Calculated properties

formula & space group & system & experiment & theory & volume per atom [Å3/atom] \\
\hline
M'-YTaO4 & P2/c & +3% biaxial strain in the (100) plane & unstrained YTaO4 (P2/c): volume = 12.21 Å³/atom (diffraction) & DFT-LDA & 12.2 \\
tetragonal ZrAl$_{2}$BaO$_{6}$ & P4/mmm & - & - & vdW-DF-C09 & 10.5 \\